CuAu-ordered InGaSb2 in P-4m2, +1% biaxial strain in the (001) plane by CHGNet 0.3.0 (machine-learned potential) => volume 33.3 Å³/atom
InTe (indium monotelluride), isolated sheet by LDA => ionization energy 5.62 eV
BaCaTi2O6 in P4/mmm, P4/mmm order with 67% unlike pairs by r2SCAN => volume 12.1 Å³/atom
In4TeSe2S in P3m1 by MACE-MPA-0+D3(BJ) (machine-learned potential) => energy of formation -0.45 eV/atom
trigonal ordered Sn₀.₂₅Ge₀.₅₆₂₅Si₀.₁₈₇₅ in P3m1, under uniaxial strain of +3% in the [0001] direction by PBEsol => mean transverse strain -0.528 %
monoclinic ordered Sn₀.₅Si₀.₅O₂ in Pc, +4.5% equibiaxial strain in (001) by r2SCAN => volume 18.3 Å³/atom
monoclinic NaCrO₂ (sodium chromite) in C2/m, +1.5% equibiaxial strain in (001) by PBEsol (remark: doubtful) => mean electron mass 1.46 m_e
rhombohedral ordered Ge₀.₂₅Si₀.₇₅ in R3m by GFN1-xTB (tight binding) => volume 22.5 Å³/atom
ScAlN2 in Pna21 by PBEsol => volume 11.9 Å³/atom
tetragonal Mn₃PtN in P-4m2, -1.2% equibiaxial strain in (001) by PET-OMat-S (machine-learned potential) (remark: doubtful) => volume 12.4 Å³/atom; vs observed: unstrained Mn3PtN (Pm-3m): volume 12.53 Å³/atom (diffraction)
Pd3Co in C2/c by r2SCAN => density 10.98 g/cm³, mean distance to the nearest neighbour 2.664 Å, lattice constant a 9.466 Å, lattice constant b 5.435 Å, lattice constant c 4.747 Å, β of the conventional cell 110.5 °
baddeleyite (zirconia), -4.5% equibiaxial strain in (001) by vdW-DF-cx (remark: doubtful) => mean electron mass 2.23 m_e
monoclinic Ni₃Cu₅ in P2/m by EAM (force field) => volume 11.6 Å³/atom
MgZnTi2O6 in C2/c by rigid-ion Morse (force field) (remark: doubtful: it relaxed to a cell whose proportions differ from the given one's by over 8%) => volume 13.6 Å³/atom
beta-Sn in I41/amd by GFN1-xTB (tight binding) => volume 22.2 Å³/atom; vs observed: volume 27.06 Å³/atom (298 K, diffraction)
tetragonal NiAl₂ in I4/mmm by r2SCAN => bulk modulus 140 GPa